Computed values

Sr₂P (R3̄m) / r2SCAN+rVV10 / cell volume per atom: 40.7 Å³ per atom
CuAlTeS (I4̄2d), random alloy / r2SCAN+rVV10 / cell volume per atom: 22.3 Å³ per atom
NiMn0.75Rh0.25F6 (R-3), random alloy / r2SCAN+U / cell volume per atom: 11.6 Å³ per atom
Al₂.₅Co₁.₅C₃ (R3̄m), random alloy / r²SCAN (remark: One of its two starts of the spins gave no result, and may have been far lower, so its energies are only upper limits) / cell volume per atom: 10.8 Å³ per atom
Ca3Ir (Cmcm) / r2SCAN+rVV10 / cell volume per atom: 28.8 Å³ per atom
Nb₃B₃C (Cmcm) / r²SCAN / cell volume per atom: 10.5 Å³ per atom [lab value: volume = 10.47 Å³/atom (diffraction)]
ZnCdSe₂ (Cm) / r2SCAN+rVV10 / cell volume per atom: 25.2 Å³ per atom
Sn₂BeMgAs₄ (I4̄) / r2SCAN+rVV10 / cell volume per atom: 24.6 Å³ per atom
GeSiO4 (P3121) / r²SCAN / cell volume per atom: 13.0 Å³ per atom
FeRhMnAl (I4mm), random alloy / r²SCAN / cell volume per atom: 13.2 Å³ per atom
YNb₀.₆₅Ta₀.₃₅O₄ (C2/c), random alloy / r²SCAN / cell volume per atom: 12.3 Å³ per atom
TiCoB3 (Cmcm) / r²SCAN / cell volume per atom: 8.2 Å³ per atom